Computed values

Task: estimate the DFT-r2SCAN result for La2Ni2In (P4/mbm).
Answer: lattice parameter a 7.627 Å, lattice parameter c 3.868 Å, D_calc 7.529 g/cm³, average nearest-neighbor distance ⟨d_NN⟩ 2.799 Å and minimum interatomic distance 2.535 Å
In the lab, it shows a = 7.645, c = 3.891 Å (tetragonal Mo2FeB2 type, single crystal, powder XRD).

Task: estimate the DFT-PBEsol result for Fe6CoPt2Ni (P4mm).
Answer: speed of sound (shear waves, polycrystal) 2.723 km s⁻¹ and θ_D from the mean sound velocity 396.4 K

Task: estimate the DFT-PBEsol result for the point defect Ba_{La} (site 1 of 3) in La5Y3S8 (R-3m) (1/10 substitution).
Answer: calculated E_gap (HOMO-LUMO) 0.000 eV

Q: What does DFT-PBEsol give for the (110) surface of Mg5AgSn4 (P4/mmm) (4.7 Å thick)?
A: The surface energy σ is 0.63 J m-2.

Q: What does GW (G0W0@r²SCAN) give for a neutral Hg-on-Cd antisite (site 2 of 5) in MgCd5HgTe7 (P1) (28-atom cell)?
A: The calculated largest spacing between adjacent energy levels near the Fermi level is 1.335 eV and the calculated E_gap (HOMO-LUMO) is 1.335 eV.

Q: What does DFT-r2SCAN give for the (110) surface of L21 HfNi2Sn (8.8 Å thick)?
A: The work function is 4.23 eV.

Task: estimate the DFT-PBEsol result for the (100) surface of MgMo2Si2 (P4/mbm) (9.9 Å thick).
Answer: mean density of states in a window of roughly ±0.2 eV centred on E_F 0.785 states/eV per atom

Q: What does DFT-HSE06 give for the (11-20) surface of Y2PdAs2 (P63mc) (4.2 Å thick)?
A: The calculated min. direct gap is 1.294 eV.